DFT results

monoclinic ordered Na0.5Li0.5BeN (space group P2/c); r²SCAN+rVV10; theoretical density: 1.65 g/cc; ΔE vs. competing phases: 729 meV atom⁻¹; energy of cohesion: 3.52 eV/atom; electronic density of states at the Fermi level N(EF): 0.08 per eV per atom
orthorhombic dilithium oxide (Li2O) (space group Cmcm); DFT-HSE06; calculated electronic band gap: 5.91 eV [experiment: Li2O (Fm-3m): band gap 8.0 eV]
tetragonal dirubidium chromium tetrachloride (Rb2CrCl4) (space group I4/mmm); r²SCAN+U (remark: the magnetic order is undecided); maximum local magnetic moment: 3.52 μB; saturation magnetic polarisation Js: 0.23 T; magnitude of the spin polarization at the Fermi level: 100 %; energy by which FM order is favored over the best competing order: 0.0 meV per magnetic atom [experiment: ordered moment 3.8 μB (K2NiF4 type, for Cr, 4.3 K, neutron scattering); Rb2CrCl4 (phase not stated): saturation magnetisation 0.227 T]
orthorhombic SrLuCuSe3 (strontium lutetium copper selenide) (space group Cmcm); r²SCAN+rVV10; formation enthalpy: -1.76 eV/atom
hexagonal intermetallic MnFeGa (space group P63/mmc); DFT-r2SCAN; volume per atom: 13.3 Å3/atom
groutite (manganese(III) oxide hydroxide); r²SCAN+rVV10; formation enthalpy: -1.75 eV/atom [experiment: MnO(OH) (monoclinic, P21/c): formation enthalpy -577 kJ/mol (298 K)]
Ag6V2O7 (space group P1); DFT-r2SCAN; calculated electronic band gap: 0.86 eV
rock salt nickelous oxide; r²SCAN+U; theoretical density: 6.78 g/cc; ΔE vs. competing phases: -153 meV atom⁻¹ [experiment: density 6.8 g/cm³ (theoretical density)]
ZrV2H5 (space group I41/amd); DFT-r2SCAN; maximum local magnetic moment: 0.11 μB; saturation magnetic polarisation Js: 0.07 T; magnitude of the spin polarization at the Fermi level: 12 %; energy by which FM order is favored over the best competing order: 1 meV per magnetic atom
cubic intermetallic Ti2FeCo (space group Fm-3m); DFT-r2SCAN; calculated electronic band gap: 0.00 eV
Ni3TeO6-type Mn2FeWO6; DFT-r2SCAN; formation enthalpy: -1.99 eV/atom
orthorhombic intermetallic LaAuAl (space group Imm2); DFT-r2SCAN; net magnetization: 0.00 Bohr magnetons per atom
hexagonal Na4AgF3 (sodium silver fluoride) (space group P63/mmc); DFT-r2SCAN; formation enthalpy: -2.16 eV/atom
cubic Cs2HgMnF6 (cesium mercury manganese fluoride) (space group Fm-3m); r²SCAN+U; net magnetization: 0.00 Bohr magnetons per atom
monoclinic TlV5Se8 (thallium vanadium selenide) (space group Cm); DFT-r2SCAN; maximum local magnetic moment: 1.89 μB; saturation magnetic polarisation Js: 0.39 T; energy by which FM order is favored over the best competing order: 3 meV per magnetic atom
rhombohedral CaSm3C (calcium samarium carbide) (space group R3m); DFT-r2SCAN; theoretical density: 5.52 g/cc; ΔE vs. competing phases: 41 meV atom⁻¹; electronic density of states at the Fermi level N(EF): 0.42 per eV per atom
black orthorhombic caesium lead triiodide; r²SCAN+rVV10; formation enthalpy: -1.17 eV/atom [experiment: formation enthalpy -538.9 kJ/mol (solution calorimetry in DMSO)]
monoclinic Sr3Ge4O7Se4 (space group Cm); DFT-r2SCAN; formation enthalpy: -1.83 eV/atom
monoclinic intermetallic Pd7Ga3 (space group C2/m); DFT-PBE; formation enthalpy: -0.58 eV/atom
monoclinic CaMgPN3 (space group Cc); DFT-r2SCAN; bulk elastic modulus: 146 GPa
monoclinic Cs3(N3)Te (space group Cm); an optimally tuned hybrid with spin-orbit coupling; calculated electronic band gap: 3.79 eV
cubic Cu4MnSe4 (copper manganese selenide) (space group P-43m); DFT-r2SCAN; net magnetization: 0.00 Bohr magnetons per atom
spinel MgSc2Se4 (space group Fd-3m); r²SCAN+rVV10; net magnetization: 0.00 Bohr magnetons per atom
orthorhombic Na2CuSb (sodium copper antimonide) (space group Cmcm); DFT-r2SCAN; theoretical density: 3.94 g/cc; ΔE vs. competing phases: 21 meV atom⁻¹; energy of cohesion: 2.53 eV/atom